Computed values

Crystal, Space group, System, Theory, Remark, Result, experiment
thortveitite (Sc2Si2O7), C2/m, -, PBEsol, -, density 3.402 g/cc; ⟨dNN⟩ 1.713 angstrom; a 6.479 angstrom; unit-cell edge length b 8.489 angstrom; lattice constant c 4.695 angstrom; conventional unit-cell parameter β 102.7 °, "density 3.3 g/cm³ (thortveitite), a = 6.503, b = 8.498, c = 4.682 Å (structure refinement, on the paper's own axes)"
cubic La₃Mg, No. 221, -, r²SCAN, -, density 5.404 g/cc; ⟨dNN⟩ 3.632 angstrom; a 5.137 angstrom; average Mg-site bond length (12 nearest neighbors) 3.632 angstrom, -
monoclinic BiSb₃S₆, No. 8, -, PBE+D3(BJ), -, density 5.267 g/cc; ⟨dNN⟩ 2.677 angstrom; a 18.31 angstrom; unit-cell edge length b 3.909 angstrom; lattice constant c 6.804 angstrom; conventional unit-cell parameter β 97.06 °, -
NiMnSb, I-4m2, -, PBEsol, not the ground state, density 7.874 g/cc; ⟨dNN⟩ 2.526 angstrom; a 4.141 angstrom; lattice constant c 5.791 angstrom; average Ni-site bond length (8 nearest neighbors) 2.526 angstrom, "NiMnSb (C1_b half-Heusler, F-43m): density 7530 kg/m³"
rhombohedral AlIn₂GaSe₆, No. 146, -, PBEsol, -, density 5.774 g/cc; ⟨dNN⟩ 2.557 angstrom; a 6.678 angstrom; lattice constant c 17.88 angstrom; average Se-site bond length (4 nearest neighbors) 2.673 angstrom, -
tetragonal Ag, No. 139, -, LDA, -, density 11.07 g/cc; ⟨dNN⟩ 2.768 angstrom; a 3.313 angstrom; lattice constant c 2.947 angstrom; average Ag-site bond length (14 nearest neighbors) 2.949 angstrom, "Ag (cubic, Fm-3m): density 10.49 g/cm³"
Mo7W, Im-3m, -1% uniaxial strain along [001], PBEsol, -, density 11.59 g/cc; ⟨dNN⟩ 2.710 angstrom; shortest Mo nearest-neighbour distance 2.710 angstrom; maximum distance from Mo to its first-shell neighbors 2.710 angstrom; average transverse strain 0.258 %, -
cubic YHg, No. 221, -, PBEsol, -, density 9.761 g/cc; ⟨dNN⟩ 3.174 angstrom; a 3.666 angstrom; average Hg-site bond length (8 nearest neighbors) 3.174 angstrom, a = 3.677 Å (CsCl type)
Ag4Pd, Ccce, -, PBE, -, density 9.214 g/cc; ⟨dNN⟩ 2.713 angstrom; a 5.563 angstrom; unit-cell edge length b 12.60 angstrom; lattice constant c 5.533 angstrom; average Pd-site bond length (4 nearest neighbors) 2.713 angstrom, -
orthorhombic GaB₂Sb₂P, No. 38, -, r²SCAN+rVV10, -, density 4.391 g/cc; ⟨dNN⟩ 2.081 angstrom; a 7.578 angstrom; unit-cell edge length b 3.653 angstrom; lattice constant c 19.99 angstrom, -
trigonal CdIn₂SnO₆, No. 164, -, r²SCAN+D3(BJ), -, density 6.935 g/cc; ⟨dNN⟩ 2.112 angstrom; a 3.560 angstrom; lattice constant c 12.15 angstrom; average In-site bond length (4 nearest neighbors) 2.100 angstrom, -
trigonal Te, No. 154, -, r²SCAN+D3(BJ), -, density 5.672 g/cc; ⟨dNN⟩ 2.763 angstrom; a 8.404 angstrom; lattice constant c 5.497 angstrom; average Te-site bond length (2 nearest neighbors) 2.763 angstrom, "Te (hexagonal-rhombohedral, P3121): density 6.24 g/cm³ (293 K)"
hexagonal InGaBiBr, No. 186, -, PBE+D3(BJ), -, density 5.914 g/cc; ⟨dNN⟩ 2.773 angstrom; a 4.885 angstrom; lattice constant c 12.86 angstrom; average Br-site bond length (3 nearest neighbors) 2.821 angstrom, -
Zn3Se2, P4mm, -, PBEsol, -, density 4.374 g/cc; ⟨dNN⟩ 2.679 angstrom; a 3.998 angstrom; lattice constant c 8.408 angstrom; average first-shell bond length around the Zn site 3.170 angstrom, -
tetragonal Sc₂AlN₃, No. 139, -, LDA, -, density 4.339 g/cc; ⟨dNN⟩ 2.080 angstrom; a 3.074 angstrom; lattice constant c 12.88 angstrom; average Al-site bond length (6 nearest neighbors) 2.135 angstrom, -
Sb4AlP2As3, I-4m2, -, PBEsol, -, density 4.854 g/cc; ⟨dNN⟩ 2.611 angstrom; a 3.899 angstrom; lattice constant c 36.05 angstrom; average Sb-site bond length (4 nearest neighbors) 2.714 angstrom, -
ScAlN2, P3m1, -, PBEsol, -, density 3.383 g/cc; ⟨dNN⟩ 1.940 angstrom; a 3.327 angstrom; lattice constant c 5.118 angstrom; average Al-site bond length (4 nearest neighbors) 1.955 angstrom, -
tetragonal BaCu₂PI, No. 107, -, PBE, -, density 5.493 g/cc; ⟨dNN⟩ 2.686 angstrom; a 4.154 angstrom; lattice constant c 14.80 angstrom; average I-site bond length (9 nearest neighbors) 3.526 angstrom, -
hexagonal SnO₂, No. 180, -, r²SCAN, -, density 3.650 g/cc; ⟨dNN⟩ 1.928 angstrom; a 5.999 angstrom; lattice constant c 6.599 angstrom; average Sn-site bond length (4 nearest neighbors) 1.928 angstrom, "SnO2 (cassiterite, P42/mnm): density 6.9 g/cm³ (specific gravity)"
cubic Zn₂Cu, No. 227, -, PBE, -, density 7.682 g/cc; ⟨dNN⟩ 2.599 angstrom; a 6.952 angstrom; average Zn-site bond length (6 nearest neighbors) 2.458 angstrom, "Zn2Cu (danbaite, cubic): density 7.36 g/cm³ (calculated from cell, X-ray)"
cubic K₂TaNbSe₆, No. 225, 4 GPa, r²SCAN, -, density 5.469 g/cc; ⟨dNN⟩ 2.707 angstrom; average Se-site bond length (2 nearest neighbors) 2.503 angstrom, -
tetragonal Sc₂CuZnSi₄, No. 115, -, PBEsol, -, density 4.534 g/cc; ⟨dNN⟩ 2.577 angstrom; a 3.727 angstrom; lattice constant c 8.730 angstrom; average Sc-site bond length (12 nearest neighbors) 2.818 angstrom, -
orthorhombic ZrV₄N₅, No. 71, -, r²SCAN, -, density 6.416 g/cc; ⟨dNN⟩ 2.042 angstrom; a 2.990 angstrom; unit-cell edge length b 4.220 angstrom; lattice constant c 14.98 angstrom; average V-site bond length (6 nearest neighbors) 2.102 angstrom, -
NaNbO3, Amm2, -, PBEsol, -, density 4.407 g/cc; ⟨dNN⟩ 2.016 angstrom; a 3.912 angstrom; unit-cell edge length b 5.594 angstrom; lattice constant c 5.644 angstrom; average Na-site bond length (12 nearest neighbors) 2.806 angstrom, "NaNbO3 (natroniobite): density 4.4 g/cm³ (natural mineral, specific gravity)"